## C1 Hf1 K4 O6 (Imm2)
CHGNet 0.3.0 (machine-learned potential) results
G_VRH: 11.71 GPa
Hill-averaged Young's modulus: 31.59 GPa
νH: 0.349
longitudinal sound speed in the polycrystalline material: 3.883 km s⁻¹
transverse wave speed cT in a polycrystalline solid: 1.869 km s⁻¹
elastic-constant Debye temperature TD: 237.4 K

## fcc Ir (Fm-3m)
GFN1-xTB (tight binding) results
G_VRH: 108.5 GPa
Hill-averaged Young's modulus: 277.8 GPa
C11: 348.1 GPa
C12: 142.0 GPa
C44: 112.2 GPa
measured: shear modulus 200 GPa, Young's modulus 538 GPa (fcc, 298 K), C11 580 GPa (single crystal, 300 K), C12 242 GPa (fcc, 298 K), C44 256 GPa (single crystal, 300 K)

## C1 Ge1 Sn1 Ta1 (Pmm2)
MACE-MPA-0 (machine-learned potential) results
remark: doubtful: it relaxed to a cell whose proportions differ from the given one's by over 8%
G_VRH: 7.33 GPa
Hill-averaged Young's modulus: 21.26 GPa

## Nb1 Si4 Ta1 (Pmma)
SevenNet-0 (machine-learned potential) results
G_VRH: 46.22 GPa
Hill-averaged Young's modulus: 126.8 GPa